compound & symmetry & theory & volume [Å³ per atom] & experiment \\
\hline
TiCoPtAl & I-4m2, No. 119 & PBEsol & 13.4 & - \\
Ba$_4$TeSe$_3$ & Im-3m, No. 229 & MS-PBEl & 33.9 & - \\
SrAu$_6$Si & R-3m, No. 166 & PBEsol & 21.0 & - \\
Ba2Ir2AlIn7 & P2/m & HISS & 24.5 & - \\
Au$_2$SnTiTe$_4$ & Fmm2, No. 42 & PET-MAD-S 1.6 (machine-learned potential) & 32.8 & - \\
MgCdPt4Ga2 & Cmmm & PET-MAD-S 1.6 (machine-learned potential) & 15.5 & - \\
ScSbTe & I4/mmm & PBEsol & 24.7 & - \\
Mg4AgGa5 & P4/mmm & r2SCAN & 18.0 & - \\
FeCr$_2$S$_4$ & C2/m, No. 12 & CHGNet 0.3.0 (machine-learned potential) & 13.6 & FeCr2S4 (Fd-3m): volume = 17.85 Å³/atom (diffraction) \\
Ag2In2Sn & P4/mbm & MACE-MPA-0 (machine-learned potential) & 23.2 & - \\
CdAl$_4$AsP$_3$S & Pm, No. 6 & r2SCAN & 21.7 & - \\
NbVCr$_4$ & F-43m, No. 216 & PET-OMat-S (machine-learned potential) & 13.3 & - \\
Nb$_{10}$Mo & C2/m, No. 12 & MACE-MPA-0 (machine-learned potential) & 17.9 & - \\
NiCu$_2$ & P-3m1, No. 164 & r2SCAN & 11.0 & - \\
Fe4PtNi3 & R3m & EAM (force field) & 11.7 & - \\
antiperovskite Ba$_3$SnO & - & AM05 & 32.1 & volume = 32.34 Å³/atom (diffraction) \\